AgTi4(PO4)6 (P-1) / r2SCAN shifted to the HSE06 gap / refractive index at long wavelengths: 2.04 / electronic permittivity: 4.16 / refractive index at 589 nm: 1.71 / birefringence at long wavelengths: 0.232 / birefringence at 589 nm: 0.228 / onset of direct absorption at 1 per μm: 1.37 eV
V6GaSn (No. 38) / DFT-r2SCAN / plasma frequency: 1.91 eV / rms Fermi velocity: 1.67 ×10⁵ m/s / resistivity times mean free path: 23.6 ×10⁻¹⁶ Ω m² / lowest plasma frequency: 1.56 eV / highest plasma frequency: 2.35 eV / resistivity times mean free path along best axis: 16.8 ×10⁻¹⁶ Ω m²
ordered Mg0.5Zn0.5Pt2Ga (No. 166) / DFT-r2SCAN / states at the Fermi level: 0.41 per eV per atom
Sr11Cd6Sb12 (No. 12) / r2SCAN+rVV10 shifted to the HSE06 gap / refractive index at long wavelengths: 3.36 / electronic permittivity: 11.3 / refractive index at 589 nm: 4.17 / birefringence at long wavelengths: 0.206 / birefringence at 589 nm: 0.206 / onset of direct absorption at 1 per μm: 0.99 eV
Sr2MgPd4Bi3 (No. 115) / r2SCAN+rVV10 / plasma frequency: 3.87 eV / rms Fermi velocity: 5.66 ×10⁵ m/s / resistivity times mean free path: 19.6 ×10⁻¹⁶ Ω m² / lowest plasma frequency: 2.91 eV / highest plasma frequency: 4.26 eV / resistivity times mean free path along best axis: 16.1 ×10⁻¹⁶ Ω m²
PtAuSb (No. 12) / DFT-r2SCAN / unscreened plasma energy of free electrons: 5.49 eV / least unscreened plasma energy over polarisations: 4.64 eV / lowest plasmon: 11.81 eV / plasmonic quality −ε1/ε2 at 633 nm: 0.65 / sunlight absorbed by an opaque piece: 32 % / daylight through a 10 nm film: 23 %
Y5RhAu4 (P4/mmm) / DFT-r2SCAN / elastic constant (C11): 148 GPa / elastic constant (C12): 73.9 GPa / elastic constant (C13): 74.8 GPa / elastic constant (C33): 147 GPa / elastic constant (C44): 31.4 GPa / elastic constant (C66): 35.3 GPa
SrBiAlS4 (No. 11) / r2SCAN shifted to the HSE06 gap + SOC / refractive index at long wavelengths: 2.67 / electronic permittivity: 7.15 / refractive index at 589 nm: 3.11 / birefringence at long wavelengths: 0.165 / birefringence at 589 nm: 0.094 / onset of direct absorption at 1 per μm: 2.29 eV
CeMgNi4 (No. 216) / DFT-r2SCAN / reflectance (450 nm): 52 % / reflectance (550 nm): 63 % / reflectance (633 nm): 61 % / reflectance (650 nm): 61 %
Y4RuCu2Zn (No. 166) / DFT-r2SCAN / bulk modulus: 81 GPa
EuSb2O4Cl (No. 123) / DFT-r2SCAN / electrons per atom (filled shells, Sb 5p): 1.5 / band centre from the valence band top (filled shells, Sb 5p): -4.14 eV / electrons per atom (filled shells, O 2p): 4.9 / band centre from the valence band top (filled shells, O 2p): -3.44 eV / electrons per atom (filled shells, Cl 3p): 5.6 / band centre from the valence band top (filled shells, Cl 3p): -2.08 eV
Ag5Br4F2 (C2/m) / r2SCAN+rVV10 / nearest neighbours (Ag–F): 2.16 Å / nearest neighbours (Ag–Br): 2.64 Å
GdZnAlGe2 (No. 156) / DFT-r2SCAN / volume: 21 Å³ per atom
Pd5Cu5B2 (No. 216) / DFT-r2SCAN / field gradient Vzz (B): -0.62 ×10²¹ V/m² / field gradient's asymmetry (B): 0.00 / quadrupole coupling size (B): 0.610 MHz / highest NQR line (B): 0.305 MHz
CdS (cadmium sulfide) (No. 186) / r2SCAN + SOC / valence spin splitting: 0.00 meV / conduction spin splitting: 0.00 meV
Ca2Ag2Ga3 (C2/m) / DFT-r2SCAN / plasma frequency: 4.59 eV / rms Fermi velocity: 6.56 ×10⁵ m/s / resistivity times mean free path: 16.8 ×10⁻¹⁶ Ω m² / lowest plasma frequency: 4.43 eV / highest plasma frequency: 4.87 eV / resistivity times mean free path along best axis: 15.2 ×10⁻¹⁶ Ω m²
Bi(HSeO3)(SeO3) (No. 36) / DFT-HSE06 / calculated band gap: 5.1 eV
Cs3PaNp2Se6 (No. 12) / r2SCAN+rVV10 / largest spin moment within a sphere: 3.81 μB
La3Mg2Ga9 (No. 71) / DFT-r2SCAN / field gradient Vzz (Mg): 0.34 ×10²¹ V/m² / field gradient's asymmetry (Mg): 0.47 / quadrupole coupling size (Mg): 1.64 MHz / highest NQR line (Mg): 0.472 MHz
K2PtCl4 (P4/mmm) / r2SCAN+rVV10 / volume: 28 Å³ per atom; vs lab value: volume 29.23 Å³/atom (diffraction)
TiVGaC (No. 187) / DFT-r2SCAN / volume: 13 Å³ per atom
ScMg14In (P4/mmm) / DFT-r2SCAN / nearest neighbours (Sc–Mg): 3.15 Å / nearest neighbours (Mg–Mg): 3.16 Å / nearest neighbours (Mg–In): 3.18 Å
Rb2Pd3S4 (No. 70) / r2SCAN shifted to the HSE06 gap / refractive index at 589 nm (along a): 2.77 / refractive index at 589 nm (along b): 2.77 / refractive index at 589 nm (along c): 2.96
TaW2Mo (No. 71) / DFT-r2SCAN / field gradient Vzz (Ta): 4.26 ×10²¹ V/m² / field gradient's asymmetry (Ta): 0.61 / quadrupole coupling size (Ta): 327 MHz / highest NQR line (Ta): 67.2 MHz / field gradient Vzz (W): -5.18 ×10²¹ V/m² / field gradient's asymmetry (W): 0.38